Simulation summary

formula & space group & case & functional & remark & electron effective mass [m_0] & measured \\
\hline
orthorhombic perovskite strontium zirconate & Pnma, No. 62 & -3% uniaxial strain parallel to [010] & LDA & - & 0.64 & - \\
Al3 As2 Sb1 & P3m1, No. 156 & +1% biaxial strain parallel to (10-10) & PBEsol & - & 0.09 & - \\
Ca1 F1 Mg1 N1 & I-4m2, No. 119 & - & WC & - & 0.25 & - \\
H4 O3 Sr1 & Pmc21, No. 26 & +1.6% biaxial strain parallel to (100) & optB88-vdW & - & 0.49 & - \\
kalsilite (KAlSiO4) & P63 & - & optB88-vdW & - & 0.49 & - \\
As2 S6 Sn1 Tl2 & P-3, No. 147 & +2.4% biaxial strain parallel to (0001) & PBE & - & 0.55 & - \\
ordered Ge0.25Si0.75O2 & P2/m, No. 10 & -2.4% uniaxial strain parallel to [100] & GLLB-SC & - & 0.53 & - \\
wurtzite zinc sulfide & P63mc, No. 186 & -0.75% biaxial strain parallel to (10-10) & SCAN & - & 0.20 & unstrained ZnS (P63mc): electron mass 0.28 m_e (experimental value quoted from Madelung's 1992 compilation) \\
Al2 La1 Lu1 O6 & R32, No. 155 & +1.2% biaxial strain parallel to (0001) & PBE & - & 1.90 & - \\
Cl6 La1 Y1 & P-6, No. 174 & - & PBEsol & - & 2.51 & - \\
selenium (Se) & P3121, No. 152 & - & PBE & doubtful: it relaxed to a cell whose proportions differ from the given one's by over 8% & 0.25 & - \\
RbLiTa2O6 & R32 & - & PBE & - & 0.47 & - \\